formula; symmetry; case; lab value; method; remark; result
Ta₂NbFe₈Ga; P3m1; neutral iron vacancy defect (site 4 of 4), 36 atoms per supercell, pure elements as reference; -; r2SCAN; doubtful: the cells may be in different spin or electronic states, so their differences needn't come from the stated change; formation energy -0.43 eV
WB₂ (11-20) surface; R-3m; 9.0 Å thick; bulk WB2 (P63/mmc): band gap 0 eV (metallic, no gap); HSE06; -; calculated band gap 0.00 eV
Sn₅PbO₈; P2/m; -; -; HSE06; -; median energy of the optical transitions 6.039 eV
Ba₂Ga₂Al₂Se₇S; Cm; -; -; r2SCAN; -; formation energy -1.42 eV per atom